Formula; Symmetry; Case; Method; Remark; Result; expt.
stannite Cu2HgGeS4; I-42m; +2% uniaxial strain along [100]; DFT-HSE06; -; "theoretical direct band gap 1.113 eV; total energy per atom referenced to zero strain 1.318 meV atom⁻¹; σ (uniaxial, tension positive) 1.065 GPa"; unstrained Cu2HgGeS4 (high-temperature orthorhombic, Pmn21): band gap 1.6 eV
CuInSn2O6; R3; -1.5% uniaxial strain along [0001]; DFT-HSE06; doubtful; theoretical direct band gap 0.435 eV; -
Zn5In2S8; I-4m2; -; r²SCAN0; -; theoretical direct band gap 3.635 eV; Zn5In2S8 (P3m1): band gap 2.88 eV (powder, diffuse reflectance)
wurtzite cadmium selenide; P63mc; applied [11-20]–[0001] shear of +6.75%; GAM; -; theoretical direct band gap 0.440 eV; unstrained CdSe (wurtzite, P63mc): band gap 1.73 eV
LaFeO3 (lanthanum ferrite); Imma; -; DFT-HSE06; -; "theoretical direct band gap 3.673 eV; maximum site-projected spin moment 4.089 Bohr magnetons"; LaFeO3 (Pnma): ordered moment 4.6 μB (for Fe)
CSe2; P42/mnm; at 2 GPa; rev-vdW-DF2; -; theoretical direct band gap 1.703 eV; -
ordered Mg0.125Hg0.875Te; I-42m; -; DFT-HSE06; -; theoretical direct band gap 0.285 eV; -
Sb2Se2Te; R3m; -; DFT-HSE06; -; theoretical direct band gap 0.612 eV; -
CsInSe3; Cc; -; N12-SX; -; theoretical direct band gap 2.698 eV; -
C6H6N2O2Te; P-1; -2% biaxial strain in the (001) plane; HSE06+D3(BJ); -; "theoretical direct band gap 2.999 eV; orientationally averaged effective hole mass (harmonic average) 2.063 m0"; -
γ-gallium selenide; R3m; at 1.5 GPa; r²SCAN+rVV10; -; theoretical direct band gap 1.348 eV; GaSe (R3m) at ambient pressure: band gap 2.1 eV (Photoluminescence)
NaLuSe2; R-3m; -; MVS; -; theoretical direct band gap 3.731 eV; -
AlB5N6; P3m1; -3.6% biaxial strain in the (10-10) plane, other dimensions held; DFT-r2SCAN; -; theoretical direct band gap 5.369 eV; -
ordered Cd0.2Zn0.8Se0.6Te0.4; Cm; (001) plane strained biaxially by +1.6%; B3PW91; -; theoretical direct band gap 1.888 eV; -
LiGaCl4 (lithium tetrachlorogallate); I-4; at 2 GPa; DD-RSH-CAM; -; theoretical direct band gap 8.225 eV; -
Mg3P2O8; Cmce; -; WC; -; theoretical direct band gap 5.390 eV; -